Calculated properties

We ran DFT (PBEsol) on TiSi5C6 (P3m1, No. 156) (uniaxial strain ∥ [11-20]: +1%) and found that its unit cell dimension a is 3.115 Å, its c-axis lattice parameter is 15.43 Å, its mass density is 3.315 g cm⁻³, its mean nearest-neighbor separation is 1.902 Å, its shortest bond length from Ti to its first coordination sphere is 1.978 Å and its longest Ti–X distance (X = first-shell neighbor) is 2.059 Å.
When WMoN2 (P-3m1) (-1% biaxial strain in the (11-20) plane) is calculated with DFT (PBEsol), the unit cell dimension a is 2.814 Å, the c-axis lattice parameter is 5.632 Å, the mass density is 13.12 g cm⁻³, the mean nearest-neighbor separation is 2.152 Å, the shortest bond length from W to its first coordination sphere is 2.151 Å and the longest W–X distance (X = first-shell neighbor) is 2.154 Å.
When 24R-silicon carbide (uniaxial strain ∥ [1-100]: +1.2%) is calculated with DFT (PBE), the unit cell dimension a is 3.121 Å, the c-axis lattice parameter is 60.67 Å, the mass density is 3.144 g cm⁻³, the mean nearest-neighbor separation is 1.899 Å, the shortest bond length from Si to its first coordination sphere is 1.898 Å and the longest Si–X distance (X = first-shell neighbor) is 1.910 Å. As measured, unstrained SiC (21R, R3m) has a = 3.08, c = 52.89 Å. As measured, unstrained SiC (phase not stated) has a density of 3.16 g/cm³.
We ran DFT (PBEsol) on ordered Sn0.75Si0.25 (P3m1, No. 156) (uniaxial strain ∥ [0001]: -2.25%) and found that its unit cell dimension a is 4.429 Å, its c-axis lattice parameter is 7.140 Å, its mass density is 5.260 g cm⁻³, its mean nearest-neighbor separation is 2.645 Å, its shortest bond length from Si to its first coordination sphere is 2.582 Å and its longest Si–X distance (X = first-shell neighbor) is 2.662 Å.
When TaGeSi (I4mm) (+1% uniaxial strain along [110]) is calculated with DFT (PBE), the unit cell dimension a is 3.361 Å, the c-axis lattice parameter is 8.367 Å, the mass density is 9.898 g cm⁻³, the mean nearest-neighbor separation is 2.733 Å, the shortest bond length from Si to its first coordination sphere is 2.721 Å and the longest Si–X distance (X = first-shell neighbor) is 2.837 Å.
When perovskite yttrium chromite ((001) in-plane biaxial strain of +1.5%) is calculated with DFT (PBEsol) (remark: not the ground state), the unit cell dimension a is 5.608 Å, the b is 7.603 Å, the c-axis lattice parameter is 5.119 Å, the mass density is 5.748 g cm⁻³, the mean nearest-neighbor separation is 2.033 Å and the shortest bond length from O to its first coordination sphere is 1.984 Å. In the lab, YCrO3 (Pnma) shows a = 5.522, b = 7.534, c = 5.242 Å (290 K, joint Rietveld refinement of X-ray and neutron powder diffraction, on the paper's own axes). In the lab, unstrained YCrO3 (perovskite, Pnma) shows a density of 5.746 g/cm³ (from unit-cell volume).
When HfZr4N5 (I4/m) is calculated with DFT (PBEsol), the unit cell dimension a is 7.185 Å, the c-axis lattice parameter is 4.537 Å, the mass density is 8.698 g cm⁻³, the mean nearest-neighbor separation is 2.252 Å, the shortest bond length from N to its first coordination sphere is 2.235 Å and the longest N–X distance (X = first-shell neighbor) is 2.298 Å.
We ran DFT (PBE) on ZrTaC2 (P4/mmm) (-1.6% biaxial strain in the (001) plane) and found that its unit cell dimension a is 3.193 Å, its c-axis lattice parameter is 4.592 Å, its mass density is 10.51 g cm⁻³, its mean nearest-neighbor separation is 2.258 Å, its shortest bond length from Ta to its first coordination sphere is 2.258 Å and its longest Ta–X distance (X = first-shell neighbor) is 2.296 Å.
When InSnO3Br (Pmmm, No. 47) ((001) in-plane biaxial strain of +2.4%) is calculated with DFT (PBEsol), the unit cell dimension a is 3.683 Å, the b is 4.097 Å, the c-axis lattice parameter is 6.552 Å, the mass density is 6.071 g cm⁻³, the mean nearest-neighbor separation is 2.142 Å and the shortest bond length from In to its first coordination sphere is 1.999 Å.
We ran DFT (PBE) on ordered NaCl0.6I0.4 (C2/m, No. 12) ((001) in-plane biaxial strain of +1%) and found that its unit cell dimension a is 14.24 Å, its b is 4.327 Å, its c-axis lattice parameter is 10.51 Å, its mass density is 2.807 g cm⁻³, its mean nearest-neighbor separation is 2.899 Å and its shortest bond length from Na to its first coordination sphere is 2.783 Å.
When ZrVW (Imma, No. 74) ((010) in-plane biaxial strain of +1.2%) is calculated with DFT (PBE), the unit cell dimension a is 5.374 Å, the b is 5.249 Å, the c-axis lattice parameter is 7.569 Å, the mass density is 10.14 g cm⁻³, the mean nearest-neighbor separation is 2.795 Å and the shortest bond length from Zr to its first coordination sphere is 3.096 Å.
We ran PBE+D3(BJ) on PbGeP2 (R3m, No. 160) and found that its unit cell dimension a is 3.820 Å, its c-axis lattice parameter is 25.59 Å, its mass density is 5.264 g cm⁻³ and its mean nearest-neighbor separation is 2.411 Å.
When ordered SrHf0.5Ti0.5O3 (Amm2, No. 38) ((001) in-plane biaxial strain of -1.6%) is calculated with DFT (PBEsol), the unit cell dimension a is 7.793 Å, the b is 5.604 Å, the c-axis lattice parameter is 5.812 Å, the mass density is 6.510 g cm⁻³, the mean nearest-neighbor separation is 2.059 Å and the shortest bond length from O to its first coordination sphere is 1.851 Å.
When Cd6SSe2Te3 (Cm, No. 8) is calculated with DFT (PBE), the unit cell dimension a is 16.68 Å, the b is 4.509 Å, the c-axis lattice parameter is 10.72 Å, the mass density is 5.338 g cm⁻³, the mean nearest-neighbor separation is 2.699 Å and the ∠(a, c) of the conventional cell is 105.6 °.
When ordered Sn0.5Ge0.5Sb2Te4 (R-3m, No. 166) is calculated with rev-vdW-DF2, the unit cell dimension a is 4.326 Å, the c-axis lattice parameter is 82.60 Å, the mass density is 6.324 g cm⁻³, the mean nearest-neighbor separation is 3.047 Å, the shortest bond length from Ge to its first coordination sphere is 3.008 Å and the longest Ge–X distance (X = first-shell neighbor) is 3.008 Å.
We ran DFT (PBEsol) on La2RuAlO6 (P4/mmm, No. 123) and found that its unit cell dimension a is 3.853 Å, its c-axis lattice parameter is 7.693 Å, its mass density is 7.297 g cm⁻³ and its mean nearest-neighbor separation is 2.057 Å.
When Ni3PtSi4 (Pm, No. 6) (uniaxial strain ∥ [001]: +2.4%) is calculated with DFT (r2SCAN), the unit cell dimension a is 5.226 Å, the b is 3.363 Å, the c-axis lattice parameter is 5.842 Å, the mass density is 7.820 g cm⁻³, the mean nearest-neighbor separation is 2.308 Å and the shortest bond length from Si to its first coordination sphere is 2.246 Å.
When GaP (gallium phosphide) (Pa-3, No. 205) is calculated with DFT (PBEsol), the unit cell dimension a is 6.647 Å, the mass density is 4.556 g cm⁻³, the mean nearest-neighbor separation is 2.324 Å and the minimum distance from Ga to any other atom is 2.324 Å. In the lab, GaP (F-43m) shows a density of 4.13 g/cm³ (theoretical density).
When Na2ZnBr4 (Pnma, No. 62) ((001) in-plane biaxial strain of -1.6%) is calculated with DFT (PBEsol), the unit cell dimension a is 14.19 Å, the b is 8.389 Å, the c-axis lattice parameter is 6.782 Å, the mass density is 3.545 g cm⁻³, the mean nearest-neighbor separation is 2.545 Å and the shortest bond length from Na to its first coordination sphere is 2.892 Å. When Na2ZnBr4 (Pnma) is measured, a = 14.463, b = 8.53, c = 6.766 Å (diffraction, on the paper's own axes).
We ran DFT (PBE) on ordered Zr0.5Ti0.5NbN2 (C2/m, No. 12) and found that its unit cell dimension a is 10.40 Å, its b is 3.127 Å, its c-axis lattice parameter is 5.419 Å, its mass density is 7.273 g cm⁻³, its mean nearest-neighbor separation is 2.170 Å and its ∠(a, c) of the conventional cell is 99.20 °.
We ran DFT (PBEsol) on AgAlAs2P2 (C2, No. 5) (1 GPa) and found that its unit cell dimension a is 10.16 Å, its b is 4.297 Å, its c-axis lattice parameter is 7.102 Å, its mass density is 4.796 g cm⁻³, its mean nearest-neighbor separation is 2.364 Å and its shortest bond length from Al to its first coordination sphere is 2.395 Å.
When Mg2ZnO3 (I4/mmm, No. 139) ((001) in-plane biaxial strain of -0.8%) is calculated with DFT (PBEsol), the unit cell dimension a is 2.972 Å, the c-axis lattice parameter is 12.76 Å, the mass density is 4.774 g cm⁻³, the mean nearest-neighbor separation is 2.102 Å, the shortest bond length from Mg to its first coordination sphere is 2.102 Å and the longest Mg–X distance (X = first-shell neighbor) is 2.119 Å.
When Ba2LaCu2TlO7 (Pmm2, No. 25) is calculated with DFT (r2SCAN), the unit cell dimension a is 3.905 Å, the b is 12.64 Å, the c-axis lattice parameter is 3.934 Å, the mass density is 7.327 g cm⁻³, the mean nearest-neighbor separation is 2.172 Å and the shortest bond length from Ba to its first coordination sphere is 2.620 Å.
We ran DFT (PBEsol) on TaTi2VSi4 (Pmm2) and found that its unit cell dimension a is 3.474 Å, its b is 7.522 Å, its c-axis lattice parameter is 4.355 Å, its mass density is 6.420 g cm⁻³, its mean nearest-neighbor separation is 2.551 Å and its shortest bond length from Si to its first coordination sphere is 2.539 Å.